* orthorhombic ordered SiTe<sub>0.5</sub>S<sub>0.5</sub> [Pmc2<sub>1</sub>, no. 26]: DFT-r2SCAN volume 22.6 Å^3/atom
* orthorhombic BeRh<sub>2</sub>O<sub>4</sub> [Pnma, no. 62]: r²SCAN+U volume 9.7 Å^3/atom
* orthorhombic LuMn<sub>2</sub> [Cmcm, no. 63]: DFT-r2SCAN volume 18.3 Å^3/atom
* PdIr2F9 [P-1]: DFT-r2SCAN volume 12.7 Å^3/atom
* InSn2Sb [I-42d]: r²SCAN+rVV10 volume 35.2 Å^3/atom
* orthorhombic ordered Mg<sub>0.8</sub>Zn<sub>0.2</sub>Se [Cmc2<sub>1</sub>, no. 36]: r²SCAN+rVV10 volume 25.3 Å^3/atom
* Ti3SiN2 [P63/mmc]: DFT-PBEsol volume 11.1 Å^3/atom
* orthorhombic Zn<sub>2</sub>GaO<sub>2</sub>N [Cmc2<sub>1</sub>, no. 36]: r²SCANh volume 11.6 Å^3/atom
* trigonal Bi<sub>4</sub>SiTe<sub>7</sub> [P-3m1, no. 164]: r²SCAN+D4 volume 33.7 Å^3/atom
* hexagonal Sc<sub>2</sub>InSe [P6<sub>3</sub>/mmc, no. 194]: DFT-r2SCAN volume 22.5 Å^3/atom
* triclinic Ag<sub>10</sub>Si<sub>4</sub>O<sub>13</sub> [P-1, no. 2]: DFT-r2SCAN volume 13.6 Å^3/atom; vs measured: volume = 13.58 Å³/atom (diffraction)
* orthorhombic NaLi<sub>2</sub>AsO<sub>4</sub> [Pmn2<sub>1</sub>, no. 31]: DFT-HSE06 volume 11.5 Å^3/atom
* cubic Ti<sub>3</sub>PbC [Pm-3m, no. 221]: DFT (LDA) volume 14.7 Å^3/atom
* K2BeSnTe4 [I-42m]: PBE0 volume 32.7 Å^3/atom
* monoclinic Sm<sub>2</sub>Ge<sub>2</sub>O<sub>7</sub> [C2/m, no. 12]: DFT-HSE06 volume 14.8 Å^3/atom
* trigonal Ca<sub>2</sub>MgO<sub>3</sub> [P-3m1, no. 164]: r²SCAN0 volume 12.1 Å^3/atom
* tetragonal Cu<sub>12</sub>Al<sub>3</sub>Si [P4/mmm, no. 123]: DFT-r2SCAN volume 11.9 Å^3/atom
* monoclinic Cu<sub>2</sub>B<sub>2</sub>SeS<sub>3</sub> [C2, no. 5]: DFT-r2SCAN volume 14.7 Å^3/atom
* HfZr5N3 [Cmmm]: DFT-r2SCAN volume 16.0 Å^3/atom
* Ca2BiScO6 [P21/c]: r²SCAN+rVV10 volume 12.7 Å^3/atom
* rhombohedral Fe<sub>4</sub>Co<sub>8</sub>Ga<sub>3</sub>Ge [R-3m, no. 166]: DFT-r2SCAN volume 11.4 Å^3/atom
* trigonal ZrSeS [P3m1, no. 156]: r²SCAN+D4 volume 24.6 Å^3/atom
* CuNbO3 [C2/m]: HSEsol volume 13.6 Å^3/atom; vs measured: volume = 13.54 Å³/atom (diffraction)
* EuRhIn2 [Cmcm]: DFT-r2SCAN volume 22.9 Å^3/atom